formula; symmetry; system; theory; remark; result; measured
t-zirconia; -; -; DFT (r2SCAN); -; cell volume per atom 11.3 A^3/atom; volume = 11.16 Å³/atom (diffraction)
orthorhombic thallium fluoride; Pbcm; sheet, 2-layer-thick film; rev-vdW-DF2; -; E_vac − E_VBM 5.84 eV; -
Mo2W2S5Se3; P3m1; neutral Se antisite on the S site (site 3 of 5), 36-atom host supercell; r²SCAN+D3(BJ); -; "mean outward displacement of first-shell atoms from the defect site 0.040 angstrom; largest displacement magnitude among host-lattice atoms 0.046 angstrom"; -
B12AsP; R3m; neutral As antisite on the P site, 56-atom supercell, elemental reference states; MACE-MPA-0 (machine-learned potential); -; E_form 0.55 eV; -
TaN; P-62m; (10-10) surface, 16.5 Å film; DFT-PBE; -; N(E) within ~0.2 eV of E_F 0.246 states/eV per atom; -
HfCr3N4; Pm-3m; -; DFT-PBEsol; not the ground state; lattice parameter along the a axis 4.251 angstrom; -
CoNiIrSi6; Imm2; -; PET-OMat-S (machine-learned potential); -; "transverse sound velocity v_t of the polycrystalline aggregate 2.604 km s⁻¹; Debye temperature Θ_D from the average sound velocity 364.3 K"; -
cobalt (Co); Fm-3m; (001) surface, film thickness 3.5 Å; RPBE; -; net magnetization 1.86 Bohr magnetons per atom; -
Re-Mn-Pt compound ReMn5Pt2; P4/mmm; neutral Pt monovacancy (next to 12 Mn), 32-atom supercell, elemental reference states; PET-OMat-S (machine-learned potential); -; E_form 3.27 eV; -
Pt; Fm-3m; (111) surface, 6.9 Å film; PW91; doubtful: it includes the strain energy of another functional's geometry; surface energy per unit area 1.51 J/m²; Pt (Fm-3m): mean surface energy = 2.28 J/m² (solid at melting point)
ZnCd3TeSe2S; Cm; -; PET-OMAD-S (machine-learned potential); -; formation enthalpy -0.53 eV atom⁻¹; -
GeSi3O8; Cmmm; neutral O vacancy (site 3 of 3), 24-atom cell; r²SCAN0; -; "computed largest energy gap near the Fermi level 4.720 eV; computed electronic gap between occupied and empty levels 4.720 eV"; -
ordered W0.5Mo0.5Ru3; Amm2; neutral Ru antisite on the W site, -4.5% biaxial (11-20) strain, 32-atom supercell, elemental reference states; DFT (r2SCAN); -; E_form -0.15 eV; -
RuO2; P42/mnm; neutral O vacancy, 24-atom cell; DFT-PBEsol; -; N(E) within ~0.4 eV of E_F 0.699 states/eV per atom; -
BiSbSeTe2; R3m; sheet, 2-layer-thick film; rSCAN; doubtful; E_vac − E_CBM 4.47 eV; -
Nb2Ta2SSe7; Cm; sheet, 1 layer thick; PBE+D3(BJ); -; N(E) within ~0.2 eV of E_F 0.592 states/eV per atom; -
ordered NiGe0.5Si0.5 (001); P2_1/m; film thickness 17.0 Å; DFT-PBEsol; -; E_vac − E_F 4.54 eV; -
ilmenite-type sodium niobate; R-3; -; MACE-MPA-0 (machine-learned potential); -; cell volume per atom 13.5 A^3/atom; volume = 12.83 Å³/atom (diffraction)
copper aluminum tin oxide (CuAlSnO4); Imma; -; DFT-PBE; doubtful; "N(E) within ~0.4 eV of E_F 0.249 states/eV per atom; spin polarization around the Fermi energy -34.89 %"; -
rubidium lithium hydride (RbLi2H3); P-3m1; (11-20) surface, film thickness 8.3 Å; hybrid DFT (HSE06); doubtful: the cells may differ in a second way, such as a distortion that only some of them made, so their differences needn't come from the stated change; E_vac − E_CBM 0.82 eV; -
ordered Si0.5Ge0.25Sn0.25 (11-20); R3m; hydrogen-terminated film, 6.2 Å thick; hybrid DFT (HSE06); -; computed lowest direct band-gap energy E_dir 2.112 eV; -
β-diniobium nitride; -; B on the N site (site 2 of 2), x_B = 11.1%; DFT-PBE; -; N(E) within ~0.4 eV of E_F 0.400 states/eV per atom; -
B31 nickel monosilicide (001); -; film thickness 5.6 Å; DFT (r2SCAN); -; N(E) within ~0.2 eV of E_F 0.624 states/eV per atom; -
GeC3; P-4m2; neutral C vacancy (next to 2 C), 32-atom cell, C-rich; DFT (r2SCAN); doubtful: it includes the strain energy of another functional's geometry; E_form -0.46 eV; -